VTi3O8 (space group Cm), under biaxial strain of +0.5% in the (001) plane | DFT-PBE | length of lattice vector a: 10.46 angstrom | lattice constant b: 3.837 angstrom | unit cell dimension c: 7.491 angstrom | density ρ: 3.832 g/cm3 | mean distance to the closest neighbouring atom: 1.888 angstrom | smallest first-neighbour distance of titanium: 1.855 angstrom
NiFeB (space group Ima2), under 8 GPa pressure | DFT-PBEsol | length of lattice vector a: 4.149 angstrom | lattice constant b: 4.955 angstrom | unit cell dimension c: 4.930 angstrom | density ρ: 8.215 g/cm3 | mean distance to the closest neighbouring atom: 2.097 angstrom | smallest first-neighbour distance of boron: 2.074 angstrom
ordered Ga0.75Al0.25N (space group P-43m) | DFT-PBEsol | length of lattice vector a: 4.466 angstrom | density ρ: 5.446 g/cm3 | mean distance to the closest neighbouring atom: 1.915 angstrom | smallest first-neighbour distance of nitrogen: 1.895 angstrom | maximum first-shell bond length around nitrogen: 1.947 angstrom
ordered WS0.75Te1.25 (space group Pm), uniaxially strained by +2% along [010] | r2SCAN+D3(BJ) | length of lattice vector a: 5.985 angstrom | lattice constant b: 3.425 angstrom | unit cell dimension c: 14.17 angstrom | density ρ: 8.432 g/cm3 | mean distance to the closest neighbouring atom: 2.579 angstrom | smallest first-neighbour distance of tungsten: 2.391 angstrom
ordered WSi0.5Ge1.5 (space group Amm2) | DFT-PBE | length of lattice vector a: 4.688 angstrom | lattice constant b: 4.689 angstrom | unit cell dimension c: 8.183 angstrom | density ρ: 11.33 g/cm3 | mean distance to the closest neighbouring atom: 2.673 angstrom
NbZrHf2O8 (space group Pmm2) | DFT-PBE | length of lattice vector a: 3.592 angstrom | lattice constant b: 3.592 angstrom | unit cell dimension c: 10.40 angstrom | density ρ: 8.280 g/cm3 | mean distance to the closest neighbouring atom: 2.061 angstrom | smallest first-neighbour distance of niobium: 2.043 angstrom
SnHfSeS3, sheet, uniaxially strained by -1% along a shortest lattice vector | DFT-PBEsol | length of lattice vector a: 7.180 angstrom | lattice constant b: 12.83 angstrom | mean distance to the closest neighbouring atom: 2.557 angstrom | separation of the outermost nuclei along the surface normal: 3.306 angstrom | smallest first-neighbour distance of selenium: 2.652 angstrom | maximum first-shell bond length around selenium: 2.726 angstrom
Mo2NbZr3N6 (space group Cm), under biaxial strain of -0.5% in the (010) plane | DFT-r2SCAN | length of lattice vector a: 15.47 angstrom | lattice constant b: 3.115 angstrom | unit cell dimension c: 5.684 angstrom | density ρ: 7.791 g/cm3 | mean distance to the closest neighbouring atom: 2.195 angstrom | smallest first-neighbour distance of molybdenum: 2.199 angstrom
Al2BiLaO6 (space group P42/mcm) | DFT-r2SCAN | length of lattice vector a: 5.322 angstrom | unit cell dimension c: 7.622 angstrom | density ρ: 7.658 g/cm3 | mean distance to the closest neighbouring atom: 2.020 angstrom | smallest first-neighbour distance of bismuth: 2.488 angstrom | maximum first-shell bond length around bismuth: 2.882 angstrom
ReW3 (space group Immm), uniaxially strained by +1.5% along [001] | DFT-PBEsol | length of lattice vector a: 3.124 angstrom | lattice constant b: 4.419 angstrom | unit cell dimension c: 9.009 angstrom | density ρ: 19.70 g/cm3 | mean distance to the closest neighbouring atom: 2.706 angstrom | smallest first-neighbour distance of rhenium: 2.706 angstrom
Pt2Mo-type Ni2V | DFT-PBEsol | length of lattice vector a: 2.492 angstrom | lattice constant b: 3.523 angstrom | unit cell dimension c: 7.502 angstrom | density ρ: 8.490 g/cm3 | mean distance to the closest neighbouring atom: 2.487 angstrom | smallest first-neighbour distance of nickel: 2.485 angstrom; vs experiment: a = 2.559, b = 3.549, c = 7.641 Å (diffraction, on the paper's own axes)
ordered CdHf0.5Zr0.5O3 (space group R3) | DFT-PBE | length of lattice vector a: 5.640 angstrom | unit cell dimension c: 14.84 angstrom | density ρ: 7.194 g/cm3 | mean distance to the closest neighbouring atom: 2.124 angstrom
CaBaZr2O6 (space group P4/mmm) | DFT-PBE | length of lattice vector a: 4.187 angstrom | unit cell dimension c: 8.370 angstrom | density ρ: 5.159 g/cm3 | mean distance to the closest neighbouring atom: 2.250 angstrom | min. NN distance for Zr: 2.044 angstrom
vacancy-ordered double perovskite Cs2MoCl6 (space group Fm-3m) | DFT-PBE | length of lattice vector a: 10.61 angstrom | density ρ: 3.196 g/cm3 | mean distance to the closest neighbouring atom: 2.702 angstrom; vs experiment: a = 10.27 Å (powder)
Pb2ZnN2 (space group I4/mmm) | DFT-PBEsol | length of lattice vector a: 3.879 angstrom | unit cell dimension c: 11.87 angstrom | density ρ: 9.445 g/cm3 | mean distance to the closest neighbouring atom: 2.014 angstrom
ordered Cd0.5Zn0.5S0.5Se0.5 (space group R3m) | DFT-PBEsol | length of lattice vector a: 4.051 angstrom | unit cell dimension c: 19.89 angstrom | density ρ: 5.088 g/cm3 | mean distance to the closest neighbouring atom: 2.400 angstrom
lutetium disilicate (Lu2Si2O7) (space group C2/m), under biaxial strain of +1% in the (001) plane | DFT-PBE | length of lattice vector a: 6.831 angstrom | lattice constant b: 8.958 angstrom | unit cell dimension c: 4.715 angstrom | density ρ: 6.110 g/cm3 | mean distance to the closest neighbouring atom: 1.748 angstrom | smallest first-neighbour distance of silicon: 1.643 angstrom; vs experiment: Lu2Si2O7 (C2/m): a = 6.762, b = 8.835, c = 4.711 Å (293 K, X-ray diffraction, on the paper's own axes); unstrained Lu2Si2O7 (thortveitite type, monoclinic, C2/m): density 6.23 g/cm³
CaCu5-type Cu5Sr (space group P6/mmm), under biaxial strain of +1.5% in the (0001) plane | DFT-r2SCAN | length of lattice vector a: 5.322 angstrom | unit cell dimension c: 3.921 angstrom | density ρ: 6.997 g/cm3 | mean distance to the closest neighbouring atom: 2.588 angstrom | smallest first-neighbour distance of copper: 2.491 angstrom | maximum first-shell bond length around copper: 2.661 angstrom; vs experiment: unstrained Cu5Sr (P6/mmm): a = 5.261, c = 4.058 Å (diffraction)
fluorite-type strontium difluoride | DFT-PBEsol | length of lattice vector a: 5.758 angstrom | density ρ: 4.371 g/cm3 | mean distance to the closest neighbouring atom: 2.493 angstrom; vs experiment: a = 5.78 Å, density 4.24 g/cm³ (fluorite)
Ni3CoSiGe3 (space group Pm) | DFT-PBEsol | length of lattice vector a: 5.283 angstrom | lattice constant b: 3.323 angstrom | unit cell dimension c: 5.779 angstrom | density ρ: 7.872 g/cm3 | mean distance to the closest neighbouring atom: 2.301 angstrom | conventional unit cell angle β: 90.13 degrees
orthorhombic perovskite barium metatitanate, under biaxial strain of +2.4% in the (001) plane | DFT-PBEsol | length of lattice vector a: 4.056 angstrom | lattice constant b: 5.820 angstrom | unit cell dimension c: 5.646 angstrom | density ρ: 5.810 g/cm3 | mean distance to the closest neighbouring atom: 2.070 angstrom | smallest first-neighbour distance of oxygen: 1.859 angstrom; vs experiment: BaTiO3 (Amm2): a = 3.99, b = 5.669, c = 5.682 Å (diffraction, on the paper's own axes); unstrained BaTiO3 (P4mm): density 6.02 g/cm³ (300 K)
Sr2NiSn3O9 (space group Fmm2) | PBE+U | length of lattice vector a: 8.094 angstrom | lattice constant b: 24.45 angstrom | unit cell dimension c: 8.112 angstrom
VCo2NiSi2 (space group P21/m), +0.5% uniaxial strain along [001] | DFT-PBEsol | length of lattice vector a: 5.516 angstrom | lattice constant b: 3.539 angstrom | unit cell dimension c: 6.907 angstrom | density ρ: 6.987 g/cm3 | mean distance to the closest neighbouring atom: 2.290 angstrom | smallest first-neighbour distance of cobalt: 2.207 angstrom
Zn8Cr4Tm (space group I4/mmm) | DFT-PBE | length of lattice vector a: 9.230 angstrom | unit cell dimension c: 4.680 angstrom
27R-carborundum (space group R3m) | DFT-PBE | length of lattice vector a: 3.094 angstrom | unit cell dimension c: 68.36 angstrom | density ρ: 3.172 g/cm3 | mean distance to the closest neighbouring atom: 1.895 angstrom | min. NN distance for Si: 1.893 angstrom; vs experiment: a = 3.08, c = 68 Å (27R), density 3.21 g/cm³ (27R)
Pb2TeS (space group P4/mmm) | DFT-r2SCAN | length of lattice vector a: 4.446 angstrom | unit cell dimension c: 6.293 angstrom | density ρ: 7.663 g/cm3 | mean distance to the closest neighbouring atom: 3.144 angstrom
Al2YLaO6 (space group P4/mmm) | DFT-PBE | length of lattice vector a: 3.764 angstrom | unit cell dimension c: 7.526 angstrom | density ρ: 5.883 g/cm3 | mean distance to the closest neighbouring atom: 2.026 angstrom
ordered Hf0.5Zr0.5PI0.5Cl0.5, sheet | DFT-PBEsol | length of lattice vector a: 7.517 angstrom | lattice constant b: 7.668 angstrom | mean distance to the closest neighbouring atom: 2.598 angstrom | separation of the outermost nuclei along the surface normal: 3.666 angstrom
HgPbCs2Br6 (space group P4/mmm), under 6 GPa pressure | DFT-PBE | length of lattice vector a: 5.515 angstrom | unit cell dimension c: 10.89 angstrom | density ρ: 5.779 g/cm3 | mean distance to the closest neighbouring atom: 2.931 angstrom | smallest first-neighbour distance of lead: 2.757 angstrom | maximum first-shell bond length around lead: 2.802 angstrom
MgSiAs2 (space group R-3m), +2% biaxial strain in the (0001) plane | DFT-PBEsol | length of lattice vector a: 3.699 angstrom | unit cell dimension c: 19.37 angstrom | density ρ: 4.391 g/cm3 | mean distance to the closest neighbouring atom: 2.618 angstrom | smallest first-neighbour distance of magnesium: 2.809 angstrom | maximum first-shell bond length around magnesium: 2.809 angstrom
Sn2Ag3Ni3 (space group P4mm), under 6 GPa pressure | DFT-PBEsol | length of lattice vector a: 3.962 angstrom | unit cell dimension c: 7.447 angstrom | density ρ: 10.47 g/cm3 | mean distance to the closest neighbouring atom: 2.619 angstrom | smallest first-neighbour distance of nickel: 2.523 angstrom | maximum first-shell bond length around nickel: 3.201 angstrom
AlBNP (space group P3m1), under biaxial strain of -2% in the (0001) plane | DFT-PBE | length of lattice vector a: 3.110 angstrom | unit cell dimension c: 5.362 angstrom | density ρ: 3.061 g/cm3 | mean distance to the closest neighbouring atom: 1.761 angstrom | smallest first-neighbour distance of phosphorus: 1.951 angstrom | maximum first-shell bond length around phosphorus: 1.951 angstrom